{"formula": "RbAc₂CuTeSe₃", "sg": "R3m", "xc": "HSE06 hybrid DFT", "theoretical energy gap [eV]": 2.09}
{"formula": "RbB₅C", "sg": "Pmc2₁", "xc": "r2SCAN meta-GGA", "static dielectric constant ε0": 6.8}
{"formula": "SrHF", "sg": "F-43m", "xc": "optB86b-vdW", "ρ_calc [g/cm³]": 3.65, "formation energy ΔEcp relative to the most competing phases [meV per atom]": 25}
{"formula": "YSbTe", "sg": "P4/nmm", "xc": "r2SCAN meta-GGA", "ρ_calc [g/cm³]": 6.61, "formation energy ΔEcp relative to the most competing phases [meV per atom]": -36, "E_coh [eV/atom]": 4.27, "D(EF) [per eV per atom]": 0.16}
{"formula": "Au₂SnSb₃", "sg": "R-3", "xc": "r2SCAN+rVV10, for the best-conducting or the mean polarisation", "energy of the first plasmon for the polarisation of highest conductivity or averaged over polarisations [eV]": 15.27}
{"formula": "Na₃BO₃", "sg": "Imm2", "xc": "DFT (PBEsol)", "atomic volume [A^3/atom]": 12.5, "experiment": "Na3BO3 (P21/c): volume 12.18 Å³/atom (diffraction)"}
{"formula": "Mg₆Al₆As₈S₁₅", "sg": "P2/m", "xc": "HSE06 hybrid DFT", "theoretical energy gap [eV]": 1.49}
{"formula": "LiTaTeO₆", "sg": "R3", "xc": "r2SCAN meta-GGA", "formation enthalpy [eV/atom]": -2.08}